DFT results

With EAM (force field), we obtain for R-phase NiTi (space group #147) (under uniaxial strain of -0.5% in the [0001] direction) (remark: doubtful) a volume per atom of 14.1 Å^3/atom. Experiment gives unstrained NiTi (P-3) a volume of 13.66 Å³/atom (diffraction).
With AM05, we obtain for CuZnAlSe3 (space group Cm) a volume per atom of 22.4 Å^3/atom.